DFT results

When unstrained BaF2 (Fm-3m) is measured, the smallest direct gap is 11.0 eV (far-UV reflectance). When BaF2 in P4/nmm (-1.5% uniaxial deformation along [110], cell otherwise fixed) is calculated with HSE06, the calculated E_g^dir is 8.472 eV, the energy relative to the unstrained structure is 0.833 meV atom⁻¹ and the uniaxial stress (+ tensile, − compressive) is -0.995 GPa.
We ran r2SCAN0 on SnGe2C3Si2 in P1 and found that its calculated E_g^dir is 1.370 eV.
When AuSb3O6 in P2/m (on the lattice of AuBi3O6) is calculated with HSE06, the calculated E_g^dir is 1.814 eV.
We ran HSE06 on Bi6O8S in R-3 (at 5 GPa) and found that its calculated E_g^dir is 2.861 eV.
When Cs4Au2BiP in Amm2 is calculated with TM, the calculated E_g^dir is 1.137 eV.
When C2H18HgN2O12S2 in P-1 (under an applied pressure of 1 GPa) is calculated with r2SCAN+D3(BJ), the calculated E_g^dir is 4.187 eV.
When InAl6P7 in R3m (ε_[11-20] = -2%, uniaxial) is calculated with r2SCAN, the calculated E_g^dir is 2.383 eV.
When BaLaAgSe3 in P21/m is calculated with r2SCAN, the calculated E_g^dir is 1.469 eV.
We ran DSH on CsSrCaO6Cl in R3 and found that its calculated E_g^dir is 5.359 eV.
We ran WC on CsKNa2Cd4P4 in I4mm and found that its calculated E_g^dir is 0.293 eV.
We ran HSE06 on KAt in P63/mmc and found that its calculated E_g^dir is 3.913 eV and its energy relative to the rock-salt phase is 43.82 meV atom⁻¹.
We ran HSE06 on Cd2Al2SiGeO8F2 in C2 and found that its calculated E_g^dir is 4.451 eV, its Voigt–Reuss–Hill shear modulus is 63.23 GPa, its Young's modulus E in the Hill approximation is 164.3 GPa, its Hill-averaged Poisson ratio is 0.299, its polycrystalline longitudinal elastic wave velocity v_l is 6.542 km s⁻¹ and its polycrystalline shear wave velocity is 3.502 km s⁻¹.
When KAlSe2 in I4/mcm is calculated with HLE17, the calculated E_g^dir is 3.890 eV.
When Sr2BiSbO6 in R-3 (under an applied pressure of 12 GPa) is calculated with PBEsol+D3, the calculated E_g^dir is 3.049 eV.
When SrBi2O6 in P-31m is calculated with HSE06, the calculated E_g^dir is 2.850 eV and the optical transition energy (median) is 8.693 eV.
We ran LDA on Ag3CuSe2 in Ibam and found that its calculated E_g^dir is 0.603 eV.
Measurements on unstrained GeO2 (rutile, P42/mnm) find a band gap of 4.68 eV (10 K, optical absorption). When alpha-PbO2-type GeO2 (biaxially strained by -3% in the (010) plane, cell otherwise fixed) is calculated with r2SCANh, the calculated E_g^dir is 4.719 eV.
We ran DD-RSH-CAM on rhombohedral Al4C3 (sheared by +1.12% between the [0001] and [11-20] axes) and found that its calculated E_g^dir is 3.034 eV.
When CsBiSe2 in R3m is calculated with GW (G₀W₀@r2SCAN), the calculated E_g^dir is 2.114 eV.
We ran mTASK on Y2Si2O7 in Fd-3m and found that its calculated E_g^dir is 7.019 eV.
When PbHg2S3 in P3m1 (fixed PbCd2S3 cell) is calculated with HSE06, the calculated E_g^dir is 1.347 eV.
When La4PdO8 in Cmmm is calculated with HSE06, the calculated E_g^dir is 3.029 eV.
When YOI in R-3m is calculated with v2-sregTM, the calculated E_g^dir is 2.391 eV.
We ran DD-RSH-CAM on cubic CaSiO3 perovskite (ε_[001] = -1.5%, uniaxial) and found that its calculated E_g^dir is 8.535 eV.
When C6H6B2F2O4 in P-1 is calculated with TASK, the calculated E_g^dir is 3.773 eV.
We ran MGGAC on MgSnF6 in P312 and found that its calculated E_g^dir is 6.638 eV.
When ZnSn2O5 in C2/c (on the lattice of ZnGe2O5) is calculated with GW (G₀W₀@r2SCAN), the calculated E_g^dir is 3.726 eV.
When Rb2LiAuH6 in I4/mmm (+1% uniaxial deformation along [100], cell otherwise fixed) is calculated with HSE06, the calculated E_g^dir is 3.860 eV.
We ran HSE06 on Ga5Al3PSb7 in Pmm2 and found that its calculated E_g^dir is 1.033 eV.
When HfAl2F8 in C2/m (-2% (010) biaxial strain) is calculated with DD-PBE0, the calculated E_g^dir is 5.826 eV.
When HfSnPt2Se8 in P2/m (+0.75% (001) biaxial strain) is calculated with LDA (remark: doubtful: the gap is so narrow that the bands may be crossed or inverted), the calculated E_g^dir is 0.667 eV.
When Zr3S5Se in R3 is calculated with evGW0@r2SCAN, the calculated E_g^dir is 2.336 eV.